First-principles data

α-PbO2-type SnO2 (Pbcn), (001) facet, 5.3 Å thick layer
functional: HSE06@PBE
ionization energy: 8.7 eV
experiment: SnO2 (P42/mnm): ionisation energy = 8.6 eV

ordered Mg0.5Zn0.5O (R3m), (11-20) facet, 6.5 Å thick layer
functional: DFT (PBEsol)
ionization energy: 5.4 eV

alpha-LiAlO2, (11-20) facet, 5.7 Å thick layer
functional: r2SCAN meta-GGA
ionization energy: 6.3 eV

diamond cubic Si, (001) facet, H-capped slab of thickness 5.4 Å
functional: HSE06@PBE
ionization energy: 5.8 eV

HfSTe (P63mc), sheet, 4 layers
functional: r2SCAN meta-GGA
remark: doubtful
ionization energy: 5.4 eV

3R-MoS2 (R3m), sheet, 2 layers
functional: r2SCAN meta-GGA
remark: doubtful
ionization energy: 5.5 eV
experiment: MoS2 (2H monolayer, P63/mmc): ionisation energy = 6.02 eV (monolayer, UPS)

PtS2 (P-3m1), ultrathin sheet, layer count 2
functional: r²SCAN+rVV10
ionization energy: 5.8 eV

Al3As2Sb (Imm2), (010) facet, 18.8 Å thick layer
functional: HSE06@PBE
ionization energy: 5.2 eV